{"formula": "Bi₂Sb₂STe₅", "sg": "P1, no. 1", "case": "V_Te[0] defect (site 1 of 5), 30-atom cell, from the pure elements", "xc": "PET-OMAD-S (machine-learned potential)", "E_form [eV]": 1.17}
{"formula": "GeSi₄C", "sg": "P3m1, no. 156", "case": "V_Si[0] defect (next to 1 Ge and 3 Si), 24-atom cell, from the pure elements", "xc": "SevenNet-l3i5 (machine-learned potential)", "E_form [eV]": 0.91}
{"formula": "Zn₂PBr", "sg": "R3m, no. 160", "case": "free-standing 2D crystal, 4 layers", "xc": "PBE+D3(BJ)", "cleavage energy Ecl [J/m^2]": 0.32}
{"formula": "1T-HfSe₂", "case": "free-standing 2D crystal, 3 layers", "xc": "PBE+D3(BJ)", "computed electronic band gap [eV]": 0.37, "lab value": "bulk HfSe2 (P-3m1): band gap = 1.13 eV"}
{"formula": "Sr₂TiTaO₆", "sg": "P4/mmm, no. 123", "case": "Bi_Sr defect, 12.5% Bi", "xc": "PBE", "electronic density of states near the Fermi level (within about 0.4 eV) [states/eV per atom]": 0.268}
{"formula": "TaNbMo₂Co₈", "sg": "P3m1, no. 156", "xc": "PBEsol", "electronic density of states near the Fermi level (within about 0.4 eV) [states/eV per atom]": 1.480, "spin polarisation in the vicinity of the Fermi level [%]": -1.30, "maximum local spin moment [Bohr magnetons]": 0.086}
{"formula": "alpha-NaFeO2-type NaInO2", "sg": "R-3m", "case": "neutral Na vacancy, under +2.4% of biaxial strain in the (0001) plane (on the ordered crystal's own axes), 28-atom cell, from the pure elements", "xc": "MACE-MPA-0 (machine-learned potential)", "E_form [eV]": 3.09}
{"formula": "TiMoN2", "sg": "P-6m2", "case": "(11-20) surface, 4.3 Å film", "xc": "PBE", "work function Φ [eV]": 3.58}
{"formula": "V2AlC MAX phase", "sg": "P63/mmc", "xc": "PBE", "a [Å]": 2.906, "lattice constant c [Å]": 13.13, "mass density [g/cm3]": 4.871, "average nearest-neighbor distance [Å]": 2.197, "shortest interatomic distance [Å]": 2.015, "lab value": "a = 2.91, c = 13.14 Å (powder, XRD), density = 4.87 g/cm³ (theoretical density from lattice parameters)"}
{"formula": "PdNiSi", "sg": "P6̄2m, no. 189", "xc": "PBEsol", "electronic density of states near the Fermi level (within about 0.2 eV) [states/eV per atom]": 0.239}
{"formula": "Mg₂ZnO₃", "sg": "P3̄m1, no. 164", "xc": "MACE-MPA-0 (machine-learned potential)", "volume [Å³/atom]": 9.8}
{"formula": "WMoO₆", "sg": "P4mm, no. 99", "case": "Nb_W defect, 1 in 4", "xc": "r2SCAN", "remark": "doubtful: the cell's symmetry or starting geometry may have kept it from a lower structure", "ΔE_sub [eV]": -0.14}
{"formula": "Hf3VSe8", "sg": "C2/m", "case": "sheet, 1 layer", "xc": "PBE+rVV10L", "remark": "doubtful", "work function Φ [eV]": 5.25}
{"formula": "β-SiC", "xc": "GFN1-xTB (tight binding)", "maximum zone-centre phonon frequency ω_max of the modelled cell [cm^-1]": 712.9, "mixing energy relative to C and Si in the Fd3̄m structure [meV atom⁻¹]": 27.53}
{"formula": "Li₄NH", "sg": "I4₁/a, no. 88", "case": "(001) slab, 4.9 Å film", "xc": "LAK", "E_vac − E_CBM [eV]": 1.48}
{"formula": "Ba₂ZrNbO₆", "sg": "P4/mmm, no. 123", "case": "F_O defect (next to 2 Nb), 1 in 24", "xc": "PBE", "electronic density of states near the Fermi level (within about 0.4 eV) [states/eV per atom]": 0.237}
{"formula": "GeSi₅N₈", "sg": "Pm, no. 6", "xc": "PBEsol", "computed electronic band gap [eV]": 3.99}
{"formula": "Ba₄Ti₂PtO₁₀", "sg": "Cmce, no. 64", "case": "K_Ba defect (9-fold site), 1 in 8", "xc": "AM05", "remark": "doubtful: the moment doesn't fit the electron count, so bands are partly filled on this k-mesh", "total spin moment per cell [Bohr magnetons]": 0.642, "maximum local spin moment [Bohr magnetons]": 0.212}
{"formula": "tetrataenite (NiFe)", "case": "(101) slab, 4.1 Å film", "xc": "r2SCAN", "electronic density of states near the Fermi level (within about 0.2 eV) [states/eV per atom]": 0.903, "spin polarisation in the vicinity of the Fermi level [%]": -68.46, "maximum local spin moment [Bohr magnetons]": 3.165}
{"formula": "Mg₄CdS₅", "sg": "R3m, no. 160", "case": "(112̄0) slab, 8.1 Å film", "xc": "PBE", "average nearest-neighbor distance [Å]": 2.413, "film thickness t from the outermost nuclear positions [Å]": 6.700, "shortest interatomic distance [Å]": 2.373}
{"formula": "Pt2Mo-type VNi₂", "sg": "Immm, no. 71", "case": "(001) slab, 11.3 Å film", "xc": "MEAM (force field)", "γ_surf [J/m^2]": 2.44}
{"formula": "Hf₂ZrTiO₈", "sg": "Cmm2, no. 35", "case": "V_O[0] defect (site 4 of 4), 24-atom cell, from the pure elements", "xc": "PBE", "E_form [eV]": 6.23}
{"formula": "cubic perovskite SrTiO₃", "case": "Oᵢ[0] defect, 40-atom cell", "xc": "PBE", "total spin moment per cell [Bohr magnetons]": 2, "maximum local spin moment [Bohr magnetons]": 0.985}
{"formula": "Al₂PSb", "sg": "P3m1, no. 156", "case": "(112̄0) slab, 8.2 Å film", "xc": "r2SCAN+D3(BJ)", "remark": "doubtful: it includes the strain energy of another functional's geometry", "γ_surf [J/m^2]": 0.70}
{"formula": "YSc₃Al₂N₆", "sg": "C2, no. 5", "xc": "PET-OMat-S (machine-learned potential)", "remark": "doubtful: the cell and its end members may not have kept one structure", "ΔH_mix relative to Sc₂AlN₃ (Immm) and Y₂AlN₃ (Immm) [meV atom⁻¹]": 23.36}
{"formula": "Ce2ZrS6", "sg": "P-3m1", "xc": "PBEsol", "a [Å]": 4.591, "lattice constant c [Å]": 10.59}
{"formula": "CdCrTe₂", "sg": "R3m, no. 160", "case": "(010) slab, 6.7 Å film", "xc": "PBEsol", "magnetic moment [Bohr magnetons per atom]": 1.00}
{"formula": "Cs2O", "sg": "R-3m", "case": "(11-20) surface, 10.6 Å film", "xc": "r2SCAN", "remark": "doubtful: it includes the strain energy of another functional's geometry", "γ_surf [J/m^2]": 0.21}
{"formula": "CsKH₂F₄", "sg": "I422, no. 97", "xc": "PBE", "remark": "doubtful: it includes the strain energy of another functional's geometry", "formation energy [eV/atom]": -2.25}
{"formula": "layered hexagonal AlN", "case": "(112̄0) slab, 6.6 Å film", "xc": "LDA", "E_vac − E_CBM [eV]": 3.03, "lab value": "AlN (phase not stated): electron affinity = 1.9 eV (clean surface, approximate)"}
{"formula": "CdMnBr₂Cl₂", "case": "free-standing 2D crystal", "xc": "PBEsol", "VBM depth below vacuum [eV]": 6.18}
{"formula": "Cs₂PbCdCl₆", "sg": "P4/mmm, no. 123", "case": "Se_Cl defect (next to 1 Cd and 1 Pb), 1 in 24", "xc": "PBE", "computed widest band gap in the vicinity of the Fermi level [eV]": 1.710, "computed gap between the highest occupied and lowest unoccupied levels [eV]": 0.131}